Calculated properties

Ba₂F₂ClBr (P4mm, No. 99) / HSE06+BSE / refractive index at λ = 589 nm from the Bethe–Salpeter equation: 1.884
MgAl₂O₄ (Imma, No. 74) / HSE06+BSE / refractive index at λ = 589 nm from the Bethe–Salpeter equation: 1.769; vs measured: MgAl2O4 (spinel, Fd-3m): refractive index 1.717 (at 589 nm, natural)
Ga₂Hf₂O₇ (C2/m, No. 12) / G0W0+BSE / refractive index at λ = 589 nm from the Bethe–Salpeter equation: 2.135
MgO (Fm3̄m, No. 225), under uniaxial strain of -2% in the [001] direction / G0W0+BSE / refractive index at λ = 589 nm from the Bethe–Salpeter equation: 1.746; vs measured: unstrained MgO (periclase, Fm-3m): refractive index 1.73 (single crystal, visible)
Ca₂SiGeO₆ (Pmc2₁, No. 26) / G0W0+BSE / refractive index at λ = 589 nm from the Bethe–Salpeter equation: 1.778
Mg₂AlGa₃O₈ (Cm, No. 8) / HSE06+BSE / refractive index at λ = 589 nm from the Bethe–Salpeter equation: 1.953
Na₂Mg₂Si₂O₇ (P3̄1m, No. 162) / G0W0+BSE / refractive index at λ = 589 nm from the Bethe–Salpeter equation: 1.671; vs measured: Na2Mg2Si2O7 (phase not stated): refractive index 1.641 (at 589 nm, least principal value)
LaPbSbO₆ (P312, No. 149) / HSE06+BSE / refractive index at λ = 589 nm from the Bethe–Salpeter equation: 2.097
SnCl₂ (C2/m, No. 12) / G0W0+BSE / refractive index at λ = 589 nm from the Bethe–Salpeter equation: 2.430
AlBN2 (P-4m2), at 10 GPa / HSE06+BSE / refractive index at λ = 589 nm from the Bethe–Salpeter equation: 2.261
GeSi₂N₄ (Fd3̄m, No. 227), at 5 GPa / HSE06+BSE / refractive index at λ = 589 nm from the Bethe–Salpeter equation: 2.317
ZrGeO₄ (Cmmm, No. 65), under uniaxial strain of -0.75% in the [100] direction / HSE06+BSE / refractive index at λ = 589 nm from the Bethe–Salpeter equation: 2.141
hexagonal ZnS, under uniaxial strain of +1.2% in the [112̄0] direction / HSE06+BSE / refractive index at λ = 589 nm from the Bethe–Salpeter equation: 2.605; vs measured: unstrained ZnS (phase not stated): refractive index 2.356 (Ag-activated)
post-perovskite MgGeO₃ / HSE06+BSE / refractive index at λ = 589 nm from the Bethe–Salpeter equation: 1.992; vs measured: MgGeO3 (phase not stated): refractive index 1.755 (at 589 nm, middle principal value)
GaAl₄N₅ (I4/m, No. 87), under uniaxial strain of +1% in the [001] direction / G0W0+BSE / refractive index at λ = 589 nm from the Bethe–Salpeter equation: 2.335
SrSnO₃ (Imma, No. 74), +0.75% [010]/[100] shear strain / HSE06+BSE / refractive index at λ = 589 nm from the Bethe–Salpeter equation: 2.055
MgGa₂GeN₄ (I4̄2m, No. 121) / HSE06+BSE / refractive index at λ = 589 nm from the Bethe–Salpeter equation: 2.349
YAlN₂ (P3m1, No. 156), (101̄0)-plane biaxial strain: -1% / HSE06+BSE / refractive index at λ = 589 nm from the Bethe–Salpeter equation: 2.575
CaZn₇O₈ (P3m1, No. 156) / G0W0+BSE / refractive index at λ = 589 nm from the Bethe–Salpeter equation: 2.073
RbTaO₃ (Pm3̄m, No. 221) / HSE06+BSE / refractive index at λ = 589 nm from the Bethe–Salpeter equation: 2.436
baddeleyite-type HfO₂, (010)-plane biaxial strain: +1% / HSE06+BSE / refractive index at λ = 589 nm from the Bethe–Salpeter equation: 2.220; vs measured: HfO2 (monoclinic, P21/c): refractive index 2.03 (film, at 550 nm, spectroscopic ellipsometry)
Rn (P6₃/mmc, No. 194), at 3 GPa / HSE06+BSE / refractive index at λ = 589 nm from the Bethe–Salpeter equation: 1.996
cubic perovskite BaSiO₃ (Pm3̄m, No. 221) / HSE06+BSE / refractive index at λ = 589 nm from the Bethe–Salpeter equation: 2.141; vs measured: BaSiO3 (P212121): refractive index 1.67
LaS₂ (C2/m, No. 12) / HSE06+BSE / refractive index at λ = 589 nm from the Bethe–Salpeter equation: 2.832
cubic perovskite SrTiO₃, +3.38% [110]/[001] shear strain / HSE06+BSE / refractive index at λ = 589 nm from the Bethe–Salpeter equation: 2.526; vs measured: unstrained SrTiO3 (Pm-3m): refractive index 2.3853 (at 640 nm)
BeZnSe₂ (Cm, No. 8) / HSE06+BSE / refractive index at λ = 589 nm from the Bethe–Salpeter equation: 2.741
Al3BN4 (P-43m) / HSE06+BSE / refractive index at λ = 589 nm from the Bethe–Salpeter equation: 2.222
AlB₂N₃ (P4̄m2, No. 115), biaxially strained by +1.5% in the (001) plane, cell otherwise fixed / HSE06+BSE / refractive index at λ = 589 nm from the Bethe–Salpeter equation: 2.200
Ba₃SrO₄ (Pm3̄m, No. 221), +1.5% [110]/[001] shear strain / HSE06+BSE / refractive index at λ = 589 nm from the Bethe–Salpeter equation: 2.074
AgAlO2 (P63/mmc), +3% uniaxial strain along [0001], other dimensions held / HSE06+BSE / refractive index at λ = 589 nm from the Bethe–Salpeter equation: 2.513
rutile (TiO₂) / HSE06+BSE / refractive index at λ = 589 nm from the Bethe–Salpeter equation: 2.724; vs measured: refractive index 2.616 (rutile, at 589 nm, lower of two principal indices)
3C-SiC (F4̄3m, No. 216) / HSE06+BSE / refractive index at λ = 589 nm from the Bethe–Salpeter equation: 2.747; vs measured: refractive index 2.64 (3C, at 620 nm, 293 K)